According to LDA, intermetallic NiAg in P6̄m2, #187 (remark: doubtful) has a density of states within about 0.2 eV of the Fermi level of 1.081 states/eV per atom, a spin polarisation near the Fermi level of -24.92 % and a largest spin moment on one atom of 0.134 μB.
At the PBE+D3(BJ) level, TiReS₃Se in P3m1, #156 (biaxial ε_∥ = -2%, (0001) plane) shows a lattice constant a of 3.221 Å, a lattice constant c of 23.53 Å, a density of 6.428 g/cm³, a mean distance to the nearest neighbour of 2.413 Å, a shortest distance from Ti to its first shell of neighbours of 2.382 Å and a longest distance from Ti to its first shell of neighbours of 2.525 Å.
According to SevenNet-l3i5+D3(BJ) (machine-learned potential), In2GeSiO7 in Cm has a volume of 12.7 Å³ per atom.
At the PBE level, the barium strontium hafnium oxide BaSrHf₂O₆ in P4₂/mcm, #132 shows an energy relative to the I-42m order of 2.075 meV/atom.
According to PET-OMAD-S (machine-learned potential), RbNaCO₃ in P3m1, #156 (uniaxial strain ∥ [0001]: -1%) has a volume of 15.7 Å³ per atom.
At the revTPSS level, InGaAlP3 in P3m1 shows an energy of formation of -0.34 eV per atom.
At the LDA level, CuAu-ordered GaAlAs2 in P-4m2 shows a lattice constant a of 3.974 Å, a lattice constant c of 5.612 Å, a density of 4.620 g/cm³, a mean distance to the nearest neighbour of 2.432 Å, a shortest distance from As to its first shell of neighbours of 2.432 Å and a longest distance from As to its first shell of neighbours of 2.433 Å.
At the PBE level, SnSiO₄ in C222₁, #20 (uniaxial strain ∥ [100]: +2.4%) shows a volume of 17.7 Å³ per atom.
At the PBE level, trigonal LiNbO₃ (uniaxial strain ∥ [11̄00]: +1%) (remark: doubtful) shows a hole mass (harmonic mean over directions) of 2.090 m_e.
According to GW (G0W0 from PBE), rutile-type SiO₂ (uniaxial strain ∥ [110]: +2.4%) has a calculated band gap of 7.54 eV. When unstrained SiO2 (P42/mnm) is measured, the optical gap is 8.75 eV (single crystal, 290 K, optical absorption threshold).
According to PET-MAD-S 1.6 (machine-learned potential), Al₆N₅As in P3m1, #156 has a lowest optical phonon at the zone centre (negative if imaginary) of 33.52 cm⁻¹.
At the PET-MAD-S 1.6+D3(BJ) (machine-learned potential) level, Mo₂S₂SeTe in P3m1, #156 shows a volume of 20.1 Å³ per atom.